Calculated properties

yttrium scandate (space group Pnma, No. 62), +1.5% uniaxial strain along [100] by r2SCAN meta-GGA => median photon energy of the optical transitions 8.811 eV, E<sub>strained</sub> − E<sub>unstrained</sub> 2.186 meV/atom, uniaxial stress σ (positive in tension) 3.971 GPa
cadmium aluminate (space group P-42m, No. 111) by MACE-MPA-0 (machine-learned potential) => bulk modulus B 103 GPa
Ga<sub>7</sub>NP<sub>3</sub>As<sub>3</sub> (space group R3m, No. 160) by MACE-MPA-0 (machine-learned potential) => lowest optical phonon frequency at Γ (imaginary shown as negative) 35.93 cm⁻¹
GeBi<sub>2</sub>Se<sub>2</sub>Te<sub>2</sub> (space group R-3m, No. 166), at 6 GPa by HSE12s => calculated band gap 0.00 eV
Ti2FePdSb2 (space group I-42d) by r2SCAN meta-GGA => average volume per atom 18.2 Å^3/atom
ordered Zr<sub>0.5</sub>Ti<sub>0.5</sub>PdCuAl (space group P-4m2, No. 115), +0.75% uniaxial strain along [001] by DFT (PBEsol) => average volume per atom 14.8 Å^3/atom
Sr<sub>2</sub>PtAuGa<sub>12</sub> (space group I4/mmm, No. 139) by r2SCAN+SOC => formation energy -0.48 eV per atom
VMo<sub>2</sub>Se<sub>6</sub> (space group P-31m, No. 162) by r2SCAN+rVV10 => formation energy -0.61 eV per atom
Zr<sub>2</sub>RuPt<sub>3</sub>Si<sub>4</sub> (space group P-4m2, No. 115), at 10 GPa by MS-PBEl => calculated band gap 0.00 eV
Fe<sub>3</sub>CoPt<sub>2</sub> (space group P2/m, No. 10) by r2SCAN meta-GGA => magnetic moment 1.92 Bohr magnetons per atom
MgCd<sub>2</sub>Sn<sub>2</sub>Se<sub>5</sub> (space group R3m, No. 160), R3m order with 20% unlike pairs by r2SCAN meta-GGA => density of states within about 0.4 eV of the Fermi energy 0.046 states/eV per atom
Pb4H6Cl10Si4 (space group P-1), at 3 GPa by GLLB-SC => electron effective mass 0.69 mₑ
tetragonal CeRu₂As₂ (space group I4/mmm), -1% biaxial strain in the (001) plane by r2SCAN meta-GGA => magnetic moment 0.13 Bohr magnetons per atom [observed: unstrained CeRu2As2 (I4/mmm): saturation moment per atom = 0.234 μB (powder, in a saturating field, along c, 2 K, high-field magnetisation along the easy axis)]
NbVMo<sub>4</sub> (space group P2<sub>1</sub>/m, No. 11), +1.2% biaxial strain in the (001) plane by PET-OMAD-S (machine-learned potential) => average volume per atom 15.4 Å^3/atom
C<sub>4</sub>H<sub>5</sub>NO<sub>3</sub> (space group P2<sub>1</sub>2<sub>1</sub>2<sub>1</sub>, No. 19), at 1 GPa by rVV10 => average volume per atom 8.5 Å^3/atom [observed: C4H5NO3 (P212121) at ambient pressure: volume = 9.41 Å³/atom (133 K, diffraction)]
Sr<sub>2</sub>Cu<sub>2</sub>MgO<sub>2</sub>Se<sub>2</sub> (space group I4/mmm, No. 139), at 8 GPa by HSE06 hybrid DFT => calculated band gap 2.92 eV